Formula & Space group & System & Theory & Remark & Result & expt. \\
\hline
θ-TaN & P-6m2 & - & PBE & - & mass density 14.79 g/cm³; mean nearest-neighbour (NN) spacing 2.238 Å; unit cell dimension a 2.952 Å; unit cell dimension c 2.900 Å; average distance from the Ta site to its 6 nearest neighbors 2.238 Å & a = 2.936, c = 2.886 Å (WC type); TaN (phase not stated): density = 13.7 g/cm³ \\
W2Mo2GeSi7 & P4mm & - & PBE & - & volume per atom 13.9 Å3/atom & - \\
Mo2S3Se & P3m1 & -1.5% uniaxial strain along [1-100] & PBE+D3(BJ) & - & average transverse strain 0.278 % & - \\
Li2Mn2Ge2O7 & Ama2, no. 40 & - & PBE+U & - & net spin moment 0.00 μB per atom & - \\
AlBNP & P-6m2, no. 187 & - & PET-OMat-S+D3(BJ) (machine-learned potential) & - & lowest q = 0 optical phonon frequency ν_opt (minus sign if imaginary) 47.28 1/cm & - \\
RhCo2Ni & Pmm2, no. 25 & -1.2% strain applied along the [010] axis & PBE & - & volume per atom 11.8 Å3/atom & - \\
ordered Mg0.5Zn0.5O & P3m1, no. 156 & - & mBJ & - & calculated band gap Eg 3.41 eV & Mg0.5Zn0.5O (alloy): band gap = 4.5 eV (film, metastable solid solution) \\
ZnTe & - & - & LDA & - & VRH Poisson's ratio 0.294; polycrystalline longitudinal sound velocity 3.928 km s⁻¹; transverse sound velocity vt of the polycrystalline aggregate 2.120 km s⁻¹; θD^el 233.8 K & Poisson's ratio = 0.31, longitudinal speed of sound = 3.8 km/s (298 K), Debye temperature = 223 K \\
MoTe2 & - & atomically thin sheet, +1.2% uniaxial strain along the shortest lattice vector & PBE & without LO-TO splitting & ω_max(Γ) 276 1/cm & - \\
CuBiOCl2 & Cmcm, no. 63 & - & r2SCAN+D3(BJ) & - & volume per atom 18.7 Å3/atom & - \\
Ga2AlN3 & P3m1 & P3m1 order with 17% unlike pairs & HSE06@PBE & - & calculated lowest direct bandgap 3.435 eV & Ga2AlN3 (alloy, P63mc): band gap = 4.09 eV (film, photoluminescence peak) \\
NbWS3Se & P3m1, no. 156 & - & GFN1-xTB (tight binding) & doubtful: the average over energy may be far from the value at the Fermi level itself, and can even change the other way & DOS near EF (about ±0.2 eV) 0.772 states/eV per atom & - \\